- rhombohedral CrCl3: r²SCAN+rVV10 largest spin moment on one atom 2.955 μB; vs experiment: ordered moment 2.86 μB (for Cr, at 5.5 K, by neutron diffraction, on a single crystal)
- CrCuS2 (No. 160): DFT (r2SCAN) largest spin moment on one atom 2.998 μB; vs experiment: ordered moment 2.37 μB (for Cr, by neutron diffraction)
- rhombohedral MnCoLa2O6, (11-20) slab, 10.9 Å thick film: hybrid DFT (HSE06) largest spin moment on one atom 2.857 μB
- rhombohedral perovskite CrLaO3: DFT (r2SCAN) (remark: not the ground state) largest spin moment on one atom 2.786 μB; vs experiment: CrLaO3 (Pnma): ordered moment 2.49 μB (powder, for Cr, neutron diffraction)
- MnCu3Al6 (P3m1), (11-20) surface, 6.1 Å film: HSE12s largest spin moment on one atom 4.365 μB
- Sn3CoAg2Se8 (No. 166): hybrid DFT (HSE06) largest spin moment on one atom 1.319 μB
- TaSr15O16 (No. 229): OFR2 (remark: doubtful) largest spin moment on one atom 0.109 μB
- Sr4IrO6 (R-3c): MGGAC largest spin moment on one atom 0.610 μB
- NpNa4O5 (No. 87): MS-PBEl largest spin moment on one atom 1.128 μB
- NiYb2BaO5 (No. 71), (100) slab, 3.7 Å thick film: DFT-PBEsol (remark: 4f moments left out) largest spin moment on one atom 1.452 μB
- VHf4S8Se2 (No. 8): r²SCAN+D3(BJ) largest spin moment on one atom 1.115 μB
- alpha-quartz SiO2 (No. 154), Nb atom occupying a Si lattice site, 1-in-9 replacement: DFT (r2SCAN) (remark: doubtful: differences from other cells or methods may come from unequal k-meshes, smearings or other settings) largest spin moment on one atom 0.458 μB
- CrSb3Se6S2 (No. 12): hybrid DFT (HSE06) largest spin moment on one atom 2.972 μB
- RhNiF6 (No. 149): r²SCAN+rVV10 largest spin moment on one atom 1.808 μB
- KIrF6 (R-3m): DFT (LDA) largest spin moment on one atom 1.147 μB
- BaB2VO6 (No. 148): DFT (r2SCAN) largest spin moment on one atom 0.891 μB
- Sn2V, (0001) film, around 7 angstroms thick, outermost tin swapped out for lead: hybrid DFT (HSE06) largest spin moment on one atom 3.027 μB
- NiS6F2 (No. 12), sheet, 1L nanosheet: DFT (LDA) (remark: not the ground state) largest spin moment on one atom 1.463 μB
- Gd4Ba3O9 (No. 146): EV93 largest spin moment on one atom 6.758 μB
- BiMoF6 (No. 148), (10-10) slab, 4.9 Å thick film: DFT (r2SCAN) largest spin moment on one atom 1.945 μB
- Cs3SO4F (P-43m), neutral H interstitial, 36-atom cell: DFT (r2SCAN) (remark: doubtful: differences from other cells or methods may come from unequal k-meshes, smearings or other settings) largest spin moment on one atom 0.772 μB
- CrI3 (R-3): vdW-DF2 largest spin moment on one atom 3.074 μB; vs experiment: ordered moment 3 μB (for Cr, 4 K, neutron powder diffraction)
- trirutile-type Ta2NiO6: r²SCAN+rVV10 largest spin moment on one atom 1.690 μB; vs experiment: ordered moment 1.93 μB (for Ni, at 2 K, by neutron diffraction, on a powder)
- Ru3LaBa4O12 (No. 12): HSE03 largest spin moment on one atom 1.640 μB
- Mn6Co5Ni (Immm), neutral Mn vacancy (next to 7 Co and 1 Ni), 24-atom cell: hybrid DFT (HSE06) largest spin moment on one atom 3.695 μB
- monoclinic NiMnLa2O6: DFT (r2SCAN) largest spin moment on one atom 2.768 μB; vs experiment: NiMnLa2O6 (double perovskite): ordered moment 3 μB (ceramic, for Mn, neutron diffraction)
- NiCo2AgF8 (No. 65), (100) slab, 9.9 Å thick film: LDA+U (remark: not the ground state) largest spin moment on one atom 2.961 μB
- AgPd14Mn (No. 123): HISS largest spin moment on one atom 4.511 μB
- AlBa3N3 (No. 176), neutral Ba monovacancy, 42-atom simulation cell: DD-r²SCANH largest spin moment on one atom 0.655 μB
- NiCoLa2O6 (No. 148), (11-20) slab, 5.4 Å thick film: HSE12s largest spin moment on one atom 1.907 μB
- MnAgSe2 (No. 160): HSE12s (remark: not the ground state) largest spin moment on one atom 4.328 μB
- CoAuF6 (No. 2): LDA+U largest spin moment on one atom 3.069 μB